Calculated properties

[r²SCAN] tetragonal BaNbO6PbZr (space group I4/mmm): calculated E_gap = 0.00 eV
[PBE] rutile MgF2 (space group P42/mnm), (001) surface, 10.8 Å film: calculated E_gap = 5.97 eV [measured: bulk MgF2 (P42/mnm): band gap 12.4 eV (reflectance)]
[HSE06] monoclinic ordered Sn0.125Si0.1875Ge0.6875 (space group Pm): calculated E_gap = 0.44 eV
[PBE+D3(BJ)] trigonal N2PbSi (space group P3m1): calculated E_gap = 0.84 eV
[LDA] orthorhombic LaMnSi2 (space group Cmcm), (001) surface plane, thickness t = 10.0 Å: calculated E_gap = 0.00 eV
[PBE] Al4Nb3TaTe16, 2D slab: calculated E_gap = 0.00 eV
[PBEsol] CsPt2Se3 (space group R-3m): calculated E_gap = 1.00 eV
[LDA (VWN)] PbSb2Te4 (space group R-3m), sheet, 1 layer: calculated E_gap = 0.73 eV
[HSE06@PBE] SrCaC2H4O6Cl2 (space group Cm): calculated E_gap = 5.27 eV
[rev-vdW-DF2] monoclinic SSeW (space group C2/m), 2D slab, 2L: calculated E_gap = 1.31 eV [measured: SSeW (P3m1): optical gap 1.9 eV (film, 1 layer, 0 K, photoluminescence)]
[PBEsol] orthorhombic C3Ge2Sn (space group Imm2), (010) surface plane, d_slab = 20.0 Å, hydrogen termination: calculated E_gap = 1.45 eV
[LDA] monoclinic Ga3In3Se2Te4 (space group Cm): calculated E_gap = 0.45 eV
[PBE] rhombohedral Bi2SeTe2 (space group R-3m), 2D slab, layer number N = 1: calculated E_gap = 0.91 eV [measured: bulk Bi2SeTe2 (tetradymite, rhombohedral, R-3m): band gap 0.26 eV (powder, 300 K, diffuse reflectance FT-IR)]
[revPBE] cuprite-type Ag2O: calculated E_gap = 0.00 eV [measured: band gap 1.2 eV (approximate value)]
[HSE06@PBE] Mo2S3Se (space group Pm): calculated E_gap = 1.31 eV [measured: Mo2S3Se (alloy, P63/mmc): optical gap 1.79 eV (1 layer, photoluminescence)]
[HSE06@PBE] trigonal AuC4IrRb4 (space group P-3m1), (11-20) surface plane, thickness t = 8.3 Å (remark: doubtful: the k-mesh, or the interpolation on it, may be too coarse): calculated E_gap = 0.83 eV